First-principles data

Within LAK, PbSnSeTe (space group R3m) is found to have a calculated smallest direct gap of 0.652 eV.

The (11-20) surface of InGaAsSb (space group P3m1) (8.6 Å film) was studied in B3LYP, where its calculated smallest direct gap equals 1.948 eV.

GeSi5 (space group P3m1) was studied in HSE06@PBE, where its calculated smallest direct gap equals 2.131 eV.

Within PBE0@PBE, ordered GaSe0.5S0.5 (space group R3m) is found to have a calculated smallest direct gap of 2.441 eV.

Within HSE06@PBE, bromargyrite (AgBr) is found to have a calculated smallest direct gap of 3.506 eV. Measurements on AgBr (phase not stated) find a smallest direct gap of 4.44 eV (4.2 K, exciton peak plus binding energy, optical absorption).

The (010) surface plane of ZrS2 (space group P21/c) (9.5 Å film) was studied in vdW-DF-cx, where its calculated smallest direct gap equals 1.041 eV.

wurtzite GaAs was studied in PBE+D4, where its calculated smallest direct gap equals 0.387 eV. Experimentally, GaAs (cubic, F-43m) has a band gap of 1.42 eV (direct).

The (100) surface of Li3PSe4 (space group I-42m) (11.9 Å film) was studied in RPBE+D3, where its calculated smallest direct gap equals 1.516 eV.

The (110) surface plane of ordered Si0.5Sn0.5 (space group F-43m) (10.6 Å film, hydrogen-capped) was studied in HSE06@PBE, where its calculated smallest direct gap equals 1.610 eV.

Within HSE06@PBE, GaTeCl (space group Pnnm) is found to have a calculated smallest direct gap of 2.917 eV.

The (11-20) surface plane of ordered Mg0.8Cd0.2Se (space group R3m) (8.5 Å film) was studied in AM05, where its calculated smallest direct gap equals 2.422 eV.

The (010) surface plane of GaAl2Bi3 (space group Imm2) (13.5 Å film) was studied in r2SCAN, where its calculated smallest direct gap equals 0.416 eV.

rutile GeO2 (space group P42/mnm) was studied in LDA, where its calculated smallest direct gap equals 1.178 eV. Experiment gives it a band gap of 4.68 eV (rutile).

Within PBEsol+D3(BJ), the (110) surface plane of ordered Sr0.5Ca0.5Te (space group P4/mmm) (16.2 Å film) is found to have a calculated smallest direct gap of 1.761 eV.

The (001) surface plane of clinoenstatite-type MgGeO3 (10.2 Å film) was studied in vdW-DF2, where its calculated smallest direct gap equals 2.450 eV. Experiment gives bulk MgGeO3 (Pbca) an optical gap of 5.68 eV (polycrystal, 295 K, diffuse reflectance).

Within PBE0@PBE, a freestanding sheet of InTe (space group R3m) (2 layers) is found to have a calculated smallest direct gap of 2.106 eV. Measurements on InTe (P63/mmc) find a band gap of 1.8 eV (film, 2 layers, scanning tunnelling spectroscopy).

β-GaN was studied in HSE06@PBE, where its calculated smallest direct gap equals 3.015 eV. Experiment gives it a band gap of 3.3 eV (cubic).

Within LDA, Bi2Te2S (space group R-3m) (remark: doubtful: the gap is so narrow that the bands may be crossed or inverted) is found to have a calculated smallest direct gap of 0.033 eV. Experiment gives it a band gap of 0.22 eV (polycrystal, from the Seebeck coefficient against temperature).

Within PBEsol, the (100) surface plane of YTaO4 (space group P21) (5.1 Å film) is found to have a calculated smallest direct gap of 3.083 eV. Experimentally, bulk YTaO4 (C2/c) has an optical gap of 5.0 eV (single crystal, absorption edge from Tauc plots of polarized transmittance).

GaAlS3 (space group C2/m) was studied in RPBE, where its calculated smallest direct gap equals 1.373 eV.

ordered PbS0.5Te0.5 (space group C2/m) was studied in PBE, where its calculated smallest direct gap equals 0.560 eV.

AlTaO4 (space group Pbcn) was studied in PBE0@PBE, where its calculated smallest direct gap equals 5.970 eV.

A freestanding sheet of Hf2ZrS4Se2 (space group C2/m) (2 layers) was studied in LDA, where its calculated smallest direct gap equals 0.812 eV.

The (11-20) surface plane of ordered Mg0.25Zn0.75O (space group R3m) (4.8 Å film) was studied in HSEsol, where its calculated smallest direct gap equals 3.390 eV. Measurements on Mg0.25Zn0.75O (alloy, P63mc) find a band gap of 3.83 eV (film, optical absorption).